Formula; Symmetry; Case; Theory; Remark; Result; experimental value
ThOS; P4/nmm; on the r2SCAN structure; PBE0; -; calculated band gap 2.74 eV; band gap = 2.22 eV (single crystal, single-crystal optical absorption)
rock-salt vanadium nitride; -; -; DFT-LDA; -; heat of formation -1.38 eV per atom; formation enthalpy = -217 kJ/mol (cubic)
marcasite-type osmium diphosphide; -; -; r2SCAN meta-GGA; -; calculated band gap 0.90 eV; optical gap = 1.2 eV (ceramic, 298 K, approximate, sintered sample, diffuse reflectance)
rock-salt KCl; Fm-3m; -; SCAN; -; "second-order elastic constant C33 51.6 GPa; second-order elastic constant C44 7.0 GPa; second-order elastic constant C66 7.0 GPa"; C44 = 6.33 GPa (NaCl structure, single crystal, ultrasonic pulse superposition)
Ag3CuS2; I4_1/amd; -; vdW-DF-cx; -; average volume per atom 17.3 A^3/atom; volume = 18.41 Å³/atom (diffraction)
K3CdB5O10; P21/c; -; MS2; -; average volume per atom 14.2 A^3/atom; volume = 13.75 Å³/atom (296 K, diffraction)
K2CuGa3Se6; C2/c; on the r2SCAN+rVV10 structure; DD-r²SCANH with spin-orbit coupling; -; calculated band gap 2.80 eV; -
HgF2; Fm-3m; -; revTPSS; -; calculated band gap 1.06 eV; -
KV2O4(IO3)3; Ima2; -; SCAN; -; calculated smallest direct gap 1.78 eV; -
orthorhombic lanthanum scandate; -; -; r²SCAN+D4; -; average volume per atom 13.2 A^3/atom; volume = 13.31 Å³/atom (diffraction)
β-potassium chromate; -; -; GGA-PBEsol; the highest polar mode's; zone-center transverse-optic mode frequency ω_TO 958 cm⁻¹; -
monoclinic Sr2CaWO6; -; -; rVV10; -; "length of lattice vector a 5.804 angstrom; unit cell dimension b 5.928 angstrom; cell length c 10.101 angstrom; beta 125.17 deg"; a = 5.77, b = 5.854 Å (powder X-ray diffraction, on the paper's own axes)
CsTi3Bi5; P6/mmm; -; revPBE; -; "length of lattice vector a 5.861 angstrom; cell length c 10.400 angstrom"; -
α-quartz-type gallium arsenate; -; -; HSEsol; -; average volume per atom 13.8 A^3/atom; volume = 13.63 Å³/atom (293 K, diffraction)
calcite-type iron borate; -; -; r²SCAN+rVV10; with HSE06's ε∞; highest zone-center phonon frequency with LO-TO splitting 1392 cm⁻¹; -
claudetite I (arsenic trioxide); -; on the r2SCAN+rVV10 structure; G0W0@PBE; -; calculated smallest direct gap 5.88 eV; band gap = 4.0 eV (monoclinic)